{"compound": "SnGeRhVTe₆", "system": "sheet", "method": "HSE06", "calculated Eg [eV]": 1.00}
{"compound": "TiSiC₂", "space_group": "No. 156", "system": "+3% (0001) biaxial strain", "method": "r²SCAN", "harmonic average of the effective mass of holes over crystal directions [m_e]": 5.115}
{"compound": "YScInN₃", "space_group": "No. 44", "method": "LDA", "volume per atom [Å^3/atom]": 12.3}
{"compound": "MgZn₂O₃", "space_group": "No. 9", "method": "SevenNet-l3i5 (machine-learned potential)", "configurational energy (Imm2 ordering taken as zero) [meV atom⁻¹]": 0.062}
{"compound": "B2 PbSe", "method": "vdW-DF-cx", "volume per atom [Å^3/atom]": 26.4, "experiment": "PbSe (Fm-3m): volume = 28.71 Å³/atom (diffraction)"}
{"compound": "Ba₂BiTaS₆", "space_group": "No. 225", "method": "PBE", "density [g/cm3]": 5.263, "⟨dNN⟩ [Å]": 2.696, "lattice parameter along the a axis [Å]": 10.26, "mean distance between the S site and its first-shell neighbors [Å]": 2.428}
{"compound": "PdNi3Ge2Si2", "space_group": "Pm", "system": "at 3 GPa", "method": "PBE", "lattice parameter along the a axis [Å]": 5.424, "lattice constant b [Å]": 3.393, "c-axis length [Å]": 5.845, "density [g/cm3]": 7.469, "⟨dNN⟩ [Å]": 2.344, "mean distance between the palladium site and the 10 closest atoms [Å]": 2.626}
{"compound": "Sn₃Si₃C₂Ge₄", "space_group": "No. 25", "method": "r²SCAN", "average DOS within approximately ±0.4 eV of the Fermi level [states/eV per atom]": 0.111}
{"compound": "ZrTa₅C₆", "space_group": "No. 164", "system": "-3% (0001) biaxial strain", "method": "PBEsol", "average DOS within approximately ±0.4 eV of the Fermi level [states/eV per atom]": 0.300}
{"compound": "Pb₂HfZrO₆", "space_group": "No. 225", "method": "r²SCAN", "remark": "doubtful", "harmonic average of the effective mass of holes over crystal directions [m_e]": 0.767}
{"compound": "A15 Mo3Os", "space_group": "Pm-3n", "system": "+2.4% biaxial strain in the (001) plane", "method": "PET-OMat-S (machine-learned potential)", "ΔE vs. the undeformed cell [meV atom⁻¹]": 26.38, "avg. in-plane stress (+ = tension) [GPa]": 11.50}
{"compound": "MgZnO₂", "space_group": "No. 187", "system": "-0.5% (10-10) biaxial strain", "method": "PBEsol", "c-axis length [Å]": 4.260, "density [g/cm3]": 4.531, "⟨dNN⟩ [Å]": 2.007, "smallest first-neighbour distance of zinc [Å]": 2.007, "d_max from Zn to its first coordination shell [Å]": 2.130, "relative change in the (10-10) interplanar spacing [%]": 0.612}
{"compound": "TaAl₅C₄Si₂", "space_group": "No. 164", "method": "PBE", "average DOS within approximately ±0.4 eV of the Fermi level [states/eV per atom]": 0.241}
{"compound": "Co₃Ni₃P₂As₄", "space_group": "No. 8", "system": "+0.8% (010) biaxial strain", "method": "MACE-MPA-0 (machine-learned potential)", "ΔE vs. the undeformed cell [meV atom⁻¹]": 0.864, "avg. in-plane stress (+ = tension) [GPa]": 1.239}
{"compound": "cubic SrF2", "space_group": "Fm-3m", "method": "PBE", "calculated Eg [eV]": 6.78}
{"compound": "hexagonal FeGe", "space_group": "No. 191", "method": "AM05", "total magnetic moment per atom [μB/atom]": 0.64, "experiment": "FeGe (B20, P213): saturation moment per atom = 0.5 μB (bulk, field-saturated helimagnet)"}
{"compound": "FeTaP2I2", "space_group": "P-6m2", "system": "+1.6% biaxial strain in the (0001) plane", "method": "LDA", "total magnetic moment per atom [μB/atom]": 0.22}
{"compound": "TiMoNi₂Si₂", "space_group": "No. 26", "method": "SevenNet-0 (machine-learned potential)", "compression modulus [GPa]": 188}
{"compound": "Sb₄SSe₂Te₃", "space_group": "No. 8", "system": "+2% (001) biaxial strain", "method": "PBE+D3(BJ)", "volume per atom [Å^3/atom]": 29.0}
{"compound": "Pb2SnTiO6", "space_group": "Fm-3m", "system": "-2.25% biaxial strain in the (001) plane, other dimensions held", "method": "PBEsol", "me* [m_e]": 0.26}
{"compound": "AlBN₂", "space_group": "No. 8", "system": "+0.8% (100) biaxial strain", "method": "HSE06@PBE", "calculated lowest direct band-gap energy E_dir [eV]": 4.713}
{"compound": "CdGa₂O₄", "space_group": "No. 9", "method": "LDA", "me* [m_e]": 0.20}
{"compound": "NbW₃Se₈", "space_group": "No. 25", "method": "PBE+D3(BJ)", "ΔHf [eV/atom]": -0.62}
{"compound": "BaAlSiH", "space_group": "No. 156", "method": "PBEsol", "lattice parameter along the a axis [Å]": 4.299, "c-axis length [Å]": 5.072, "density [g/cm3]": 3.956, "⟨dNN⟩ [Å]": 2.140, "smallest first-neighbour distance of hydrogen [Å]": 1.747, "d_max from H to its first coordination shell [Å]": 1.747, "experiment": "a = 4.309 Å (powder)"}